Crystal, Symmetry, Case, Functional, Remark, Result, expt.
Fe2CoMn, R3m, "-1.5% biaxial strain in the (0001) plane, other dimensions held", PBE, doubtful, "density of states within about 0.2 eV of the Fermi level 1.466 states/eV per atom; mean Fermi velocity 2.522 10⁵ m/s; spin polarisation near the Fermi level -4.22 %; largest spin moment on one atom 1.984 μB; energy relative to the unstrained cell 6.509 meV/atom; mean in-plane stress, positive in tension -6.546 GPa", -
TiTaSiGe, "Pmmm, orthorhombic", -, rev-vdW-DF2, -, density of states within about 0.2 eV of the Fermi level 0.527 states/eV per atom, -
KNa2SbI6, P4/m, -, r²SCAN+rVV10, -, electron effective mass 0.13 m_e, -
TiSiCO6, P2, -, PBE, doubtful, hole mass (harmonic mean over directions) 2.027 m_e, -
VSn2S6, "P-3m1, trigonal", under 2 GPa pressure, rev-vdW-DF2, -, lattice constant a 3.543 Å; lattice constant c 16.59 Å; density 4.425 g/cm³; mean distance to the nearest neighbour 2.508 Å; shortest distance from Sn to its first shell of neighbours 2.550 Å; longest distance from Sn to its first shell of neighbours 2.551 Å, -
W3MoSe8, "Imm2, orthorhombic", "(001) in-plane biaxial strain of +1%, no out-of-plane cell relaxation", GFN1-xTB (tight binding), -, calculated band gap 1.5 eV, -
MgZnO2, "R3m, rhombohedral", ε_biax = -2.25% in the (10-10) plane, PBEsol+D3(BJ), -, electron effective mass 0.24 m_e, -
rock-salt PbTe, Fm-3m, -, LDA, -, volume 33 Å³/atom, "volume = 33.36 Å³/atom (120 K, diffraction)"
NiAs-type chromium monotelluride, "P6_3/mmc, hexagonal", -, PBE, -, density of states within about 0.2 eV of the Fermi level 0.719 states/eV per atom; spin polarisation near the Fermi level 38.87 %; largest spin moment on one atom 3.234 μB, "ordered moment = 2.45 μB (NiAs type, for Cr)"
NbRuCoAg, "Pmmm, orthorhombic", -, rev-vdW-DF2, -, magnetic moment 0.2 μB/atom, -
zinc-blende gallium(III) arsenide, -, "[110], [001] shear strain component = +2.25%", r²SCAN+D3(BJ), -, calculated smallest direct gap 0.974 eV, "unstrained GaAs (zincblende, F-43m): band gap = 1.42 eV (297 K, earlier measurement quoted from literature)"
CdSnO3, R3m, -, HSE06, -, calculated smallest direct gap 1.028 eV, CdSnO3 (Pnma): band gap = 3.0 eV (powder)
Al4PAs3, "Pmm2, orthorhombic", -, MACE-MPA-0+D3(BJ) (machine-learned potential), -, bulk modulus 92 GPa, -
Ga6P3As2Sb, "Cm, monoclinic", ε_biax = -1% in the (010) plane, MACE-MPA-0+D3(BJ) (machine-learned potential), -, volume 22 Å³/atom, -
ZrO2, P42/nmc, +1.5% uniaxial strain along [110], PBEsol, -, mean transverse strain -0.284 %, -
ScGaMgO4, "R3m, rhombohedral", "(10-10) in-plane biaxial strain of +4.5%, no out-of-plane cell relaxation", PBE, doubtful, hole mass (harmonic mean over directions) 1.502 m_e, -